According to DFT-r2SCAN, V3Mn4Ga [R3] has a cell volume per atom of 13.7 A^3/atom.

At the DFT-r2SCAN level, ScHf3N5 [Cm] shows a cell volume per atom of 12.9 A^3/atom.

At the DFT-HSE06 level, Ca2Cu5Co4AuGe4O24 [P222] shows a cell volume per atom of 9.3 A^3/atom.

In the lab, Sr3GaSb3 (P21/c) shows a volume of 33.64 Å³/atom (diffraction). According to DFT-r2SCAN, Sr3GaSb3 [Cmce] (spin-unpolarized) has a cell volume per atom of 34.4 A^3/atom.